First-principles data

When Al0.75Ga0.25N (alloy, wurtzite, P63mc) is measured, the band gap is 5.25 eV (film, 300 K, deep-UV photoluminescence). HSE06@PBE gives Al3GaN4 (aluminum gallium nitride) (P3m1) a calculated band gap of 4.45 eV.
Measurements on unstrained InGaO3 (β-Ga2O3 type, C2/m) find a band gap of 3.3 eV (approximate). HSE06@PBE predicts that InGaO3 (indium gallium oxide) (R3c) (-1.5% equibiaxial strain in (0001)) has a calculated band gap of 3.45 eV.
RPBE gives the W-Cu compound WCu5 (R-3c) a calculated band gap of 0.00 eV.
r2SCAN gives CrSbI (P-6m2) (fixed WSbI cell) a calculated band gap of 0.00 eV.
In experiments on LaFe2BiO6 (orthorhombic perovskite, Pnma), the band gap is 2.17 eV (ceramic, UV-Vis-NIR diffuse reflectance). PBE predicts that LaFe2BiO6 (lanthanum iron bismuth oxide) (R32) has a calculated band gap of 0.00 eV.
LDA gives Nb2SSe3 (P-3m1) (on the lattice of Mo2SSe3) a calculated band gap of 0.00 eV.
Experiment gives unstrained WO3 (P21/c) a band gap of 2.72 eV. PBE gives WO3 (P-421m) (+1.5% biaxial strain in the (001) plane) a calculated band gap of 1.71 eV.
HSE06@PBE predicts that β-NaS (P63/mmc) (+1.5% biaxial strain in the (11-20) plane) has a calculated band gap of 2.26 eV.